Sn3Ge2Si3 (P3m1), at 0.5 GPa by PBEsol -> softest optical mode frequency at q = 0 (negative if unstable) 31.83 cm^-1
BeZn3STe3 (R3m) by LDA -> ΔHf -0.47 eV/atom
MgCN2 (R-3m, no. 166) by PBEsol -> mean atomic volume 10.8 A^3/atom
Sc2ZnCdSn2 (Amm2, no. 38) by PET-MAD-S 1.6 (machine-learned potential) -> mean atomic volume 20.8 A^3/atom
VZrCN (P4/nmm) by AM05 -> D(E) averaged from about 0.2 eV below to about 0.2 eV above EF 0.477 states/eV per atom
L10 VPt, +3% (100) biaxial strain by OFR2 -> D(E) averaged from about 0.2 eV below to about 0.2 eV above EF 0.737 states/eV per atom, average electron speed at the Fermi level 4.370 10⁵ m/s, total energy per atom referenced to zero strain 43.94 meV atom⁻¹, average in-plane normal stress (+ tensile, − compressive) 16.35 GPa
V3Mo (Immm, no. 71) by r2SCAN -> mean atomic volume 13.8 A^3/atom
Bi4SeTe5 (R-3m, no. 166), +1.6% [1-100] uniaxial strain, lateral dimensions fixed by rVV10 -> softest optical mode frequency at q = 0 (negative if unstable) 15.55 cm^-1
Ba2SnBiO6 (Fm-3m, no. 225) by HSE06 -> D(E) averaged from about 0.2 eV below to about 0.2 eV above EF 0.096 states/eV per atom
NaAgO2 (C2/c) by AM05 -> harmonic mean of the directional hole effective masses 2.523 mₑ
Ca4Si2SeS7 (Pm, no. 6) by r2SCAN -> ΔHf -1.71 eV/atom
hcp In by PBEsol -> D(E) averaged from about 0.2 eV below to about 0.2 eV above EF 0.476 states/eV per atom, Drude ħω_p (rms average over x, y and z) 10.13 eV, bare in-plane plasma frequency ωp,ab 9.741 eV, intraband plasma frequency ωp (E ∥ c) 10.88 eV, direction-averaged ρλ 7.167 10⁻¹⁶ Ω m², resistivity–mean free path product in the basal plane 7.739 10⁻¹⁶ Ω m²; vs measured: In (I4/mmm): plasma energy 10.9 eV (unrestricted Drude plus two-Lorentz fit)
pseudocubic Si3P4 (P-43m), +1.5% biaxial strain in the (110) plane, other dimensions held by PBE0-1/3 -> calculated minimum direct energy gap 2.216 eV
Sr4GeTe5 (I4/mmm, no. 139), in the unit cell of Sr4SnTe5 by evGW0@r2SCAN -> calculated minimum direct energy gap 1.597 eV
Ba3As2P4N8O6 (P-1, no. 2), [001] axis strained uniaxially by -1.2% by MACE-MPA-0 (machine-learned potential) -> mean atomic volume 13.9 A^3/atom
Ca2CN2F2 (P-3m1, no. 164) by PET-MAD-S 1.6 (machine-learned potential) -> GH 20.56 GPa, Young's modulus (Voigt–Reuss–Hill average) 56.63 GPa, C11 105.7 GPa, C12 49.18 GPa, C13 60.77 GPa, C33 154.1 GPa
RbHBrI (Pm, no. 6), in the unit cell of CsHBrI by r2SCAN -> calculated minimum direct energy gap 4.311 eV
In3Al2P2Sb3 (R3m, no. 160) by SOGGA11 -> ΔHf -0.11 eV/atom
Ca2Rh3Ni (R-3m, no. 166), [1-100] axis strained uniaxially by +1% by r2SCAN -> unit-cell edge length a 5.343 angstrom, lattice parameter c 12.44 angstrom, theoretical density 7.302 g/cm3, nearest-neighbor distance averaged over all atoms 2.721 angstrom, distance from rhodium to the closest atom in its first coordination shell 2.579 angstrom, longest Rh bond length in the first coordination shell 2.671 angstrom
CaBe2PAs (I4mm, no. 107) by SevenNet-0 (machine-learned potential) -> ΔHf -0.68 eV/atom
W3S5Se (P3m1, no. 156) by rVV10 -> harmonic mean of the directional hole effective masses 0.798 mₑ, GH 37.73 GPa, Young's modulus (Voigt–Reuss–Hill average) 93.16 GPa, C11 218.7 GPa, C12 50.98 GPa
TaW2Mo3 (P4/mmm, no. 123) by LDA+SOC -> D(E) averaged from about 0.2 eV below to about 0.2 eV above EF 0.499 states/eV per atom
CuC2N3 (Cmcm, no. 63), +2% (001) biaxial strain by HSE06+D3 (remark: doubtful: two programs disagree under rVV10) -> lattice parameter c 15.57 angstrom; vs measured: CuC2N3 (Cmcm): a = 3.563, b = 6.111, c = 15.259 Å (293 K, powder X-ray diffraction, on the paper's own axes)
Cs3CdH5 (I4/mcm, no. 140) by r2SCAN+D4 -> static k value 8.0
NaBa2CsCl6 (R3, no. 146) by LDA -> calculated minimum direct energy gap 4.783 eV
Zr2CrN (R-3m, no. 166) by HSE06 -> bulk modulus K 117 GPa
Heusler TiCo2Al (Fm-3m) by r2SCAN -> D(E) averaged from about 0.2 eV below to about 0.2 eV above EF 0.295 states/eV per atom, average electron speed at the Fermi level 4.583 10⁵ m/s, spin polarization near EF 98.96 %, largest single-site spin moment (m_max) 0.817 μB; vs measured: ordered moment 0.35 μB (for Co)
IrPdCuGa (F-43m), +1% biaxial strain in the (001) plane by PBEsol -> D(E) averaged from about 0.2 eV below to about 0.2 eV above EF 0.352 states/eV per atom, average electron speed at the Fermi level 5.643 10⁵ m/s, total energy per atom referenced to zero strain 1.458 meV atom⁻¹, average in-plane normal stress (+ tensile, − compressive) 1.857 GPa
HgZn3S3Te (R3m, no. 160), +1.6% [1-100] uniaxial strain, lateral dimensions fixed by r2SCAN -> softest optical mode frequency at q = 0 (negative if unstable) 12.16 cm^-1
BaCu2O2 (I41/amd, no. 141) by r2SCAN -> softest optical mode frequency at q = 0 (negative if unstable) 50.02 cm^-1, average high-frequency dielectric constant 5.543, static refractive index n(0) averaged over directions 2.354
InGaSSe (P63mc, no. 186) by vdW-DF -> bulk modulus K 21 GPa
MgSiO3 post-perovskite (Cmcm), -1% uniaxial strain along [010] by r2SCAN -> unit-cell edge length a 2.685 angstrom, b 8.989 angstrom, lattice parameter c 6.665 angstrom, theoretical density 4.145 g/cm3, nearest-neighbor distance averaged over all atoms 1.841 angstrom, distance from magnesium to the closest atom in its first coordination shell 2.019 angstrom; vs measured: unstrained MgSiO3 (phase not stated): density 3.19 g/cm³ (monoclinic)